[DFT-HSE06] Al2RuGa3 intermetallic (space group #166), constrained to the Mg2RuGa3 lattice: theoretical band gap = 0.00 eV
[BEEF-vdW] Hg6SSeTe4 (space group #156): theoretical band gap = 0.00 eV
[DFT-HSE06] NaBaAgHfSe4 (space group #82): theoretical band gap = 2.41 eV
[optB86b-vdW] Ru2CuAl3 intermetallic (space group #123): theoretical band gap = 0.00 eV
[DFT-PBEsol] Au5Cu intermetallic (space group #189): theoretical band gap = 0.00 eV
[DFT-HSE06] MgLaZn2In intermetallic (space group #22): theoretical band gap = 0.00 eV
[r2SCAN0] orthorhombic LaInO3 (space group Pnma): theoretical band gap = 5.62 eV
[RS-DDH] Be2SSe (space group #122), -0.8% strain applied along the [100] axis: theoretical band gap = 3.89 eV
[DFT-HSE06] Zr2Pt2GeSn (space group #160): theoretical band gap = 1.38 eV
[DFT-HSE06] LiTeF6 (space group Fm-3m), on the lattice of AgTeF6: theoretical band gap = 0.00 eV
[vdW-DF-C09] Li4Ag4SeS3 (space group #8): theoretical band gap = 0.87 eV
[MN15-L] Li2HgSiTe4 (space group I-42m): theoretical band gap = 1.27 eV
[DFT-HSE06] SrLiBi intermetallic (space group #194): theoretical band gap = 1.18 eV
[DFT-r2SCAN] BeO (beryllium oxide) (space group #225): theoretical band gap = 9.44 eV; vs observed: BeO (wurtzite, P63mc): band gap = 10.6 eV
[AM05] barium indium arsenide (Ba3In2As4) (space group #12) (remark: doubtful: the gap is so narrow that the bands may be crossed or inverted): theoretical band gap = 0.14 eV
[LDA (VWN)] GaCl (gallium monochloride) (space group #63), +1.6% strain applied along the [001] axis: theoretical band gap = 0.00 eV
[PBE0] Sn3Ge3Se2Te4 (space group Cm), at 4.5 GPa: theoretical band gap = 0.62 eV
[DFT-HSE06] AuSn (space group Fddd): theoretical band gap = 0.00 eV; vs observed: AuSn (B8_1, P63/mmc): band gap = 0 eV (a metal, no gap)
[rev-vdW-DF2] potassium rhodium telluride (KRhTe2) (space group #164): theoretical band gap = 0.45 eV
[DFT-HSE06] NbCuZn (space group Cmcm): theoretical band gap = 0.00 eV
[vdW-DF-cx] LiCN (lithium cyanide) (space group #59): theoretical band gap = 3.76 eV
[DFT-r2SCAN] Pb4S2SeTe (space group #99), +3% strain applied along the [100] axis: theoretical band gap = 0.28 eV
[DFT (LDA)] strontium calcium gold antimonide (SrCaAuSb) (space group #216), +1.5% [100] uniaxial strain, lateral dimensions fixed: theoretical band gap = 0.31 eV
[DFT-PBEsol] sodium iridium fluoride (NaIrF6) (space group #148), -1.5% strain applied along the [1-100] axis: theoretical band gap = 0.00 eV
[HISS] gold tin antimonide (Au2SnSb) (space group #160): theoretical band gap = 0.00 eV
[DFT-PBEsol] silver tantalum chloride (AgTaCl6) (space group #148), at 1 GPa: theoretical band gap = 1.79 eV
[HSEsol] lead cadmium selenide (PbCd4Se5) (space group #82): theoretical band gap = 2.03 eV
[SOGGA11-X] ZrTeS4 (space group #10), shear strain of +5.4% between the [100] and [010] directions: theoretical band gap = 3.00 eV
[r2SCAN0] AlB3Sb2As2 (space group #8) (remark: doubtful): theoretical band gap = 1.09 eV
[DFT-HSE06] yttrium scandium gallium nitride (Y3Sc2GaN6) (space group #156): theoretical band gap = 1.23 eV
[DFT-HSE06] BaMoO4 (barium molybdate) (space group #63), constrained to the SrMoO4 lattice: theoretical band gap = 5.33 eV; vs observed: BaMoO4 (I41/a): optical gap = 4.43 eV (at an unstated temperature, by optical absorption, on a single crystal)
[TM] indium gallium sulfide (InGaS2) (space group #31): theoretical band gap = 2.04 eV